formula, space group, measured, method, remark, formation energy [eV per atom]
Mg2HgZnS4, R3m, -, vdW-DF2, -, -1.32
Hf2SnO6, P-31m, -, WC, -, -2.84
WMoIrRh, Pmmm, -, rev-vdW-DF2, doubtful: it includes the strain energy of another functional's geometry, -0.24
LiSnP, P6_3mc, -, LDA, doubtful: it includes the strain energy of another functional's geometry, -0.16
TiTaAlC, P-6m2, -, PBEsol, -, -0.72
Ca3CuAl3Si2, P-62m, -, WC, doubtful: it includes the strain energy of another functional's geometry, -0.44
In3Ga2As4Sb, R3m, -, optB88-vdW, doubtful: it includes the strain energy of another functional's geometry, -0.18
PtGe (platinum monogermanide), P2_13, PtGe (Pnma): formation enthalpy = -90.79 kJ/mol (direct synthesis calorimetry), LDA, -, -0.32
Ni3PdSi8, Pm-3m, -, HSE06, -, -0.30
Nb3Mo2WB6, C2, -, HSE06, -, -0.73
Ga2B5As2Sb5, R3m, -, MACE-MPA-0 (machine-learned potential), doubtful: it relaxed to a cell whose proportions differ from the given one's by over 8%, 0.30
Na2SICl3Br2, Fmm2, -, r2SCAN, -, -0.85
monoclinic CaSi2O5, -, CaSi2O5 (P-1): formation enthalpy = -3.217 eV per atom (by high-temperature oxide melt calorimetry), r²SCAN+rVV10, -, -3.19
Ba2PdCuSb2, P-6m2, -, LDA, -, -0.81
RbTaOI3Br, P1, -, r²SCAN+D3(BJ), -, -1.67
Cs2TeBr3Cl3, Cm, -, BLYP, -, -1.25
Li4Hf2ZnIn5, I4/mmm, -, PBEsol, -, -0.25
Ta2VSi6, C222, -, r2SCAN, -, -0.44
Mn6Mo2W, Fmmm, -, r2SCAN, doubtful, 0.16
LaNi3Zn2, P6/mmm, -, BEEF-vdW, -, -0.36
TiRhCu, I4mm, -, PBEsol, -, -0.48
Ag4ICl3, Pm-3m, -, vdW-DF3-opt2, -, -0.50
Hf2PdN, R3m, -, r2SCAN, -, -1.17
Pb5S2Se2Te, R3m, -, LDA, doubtful: it includes the strain energy of another functional's geometry, -0.58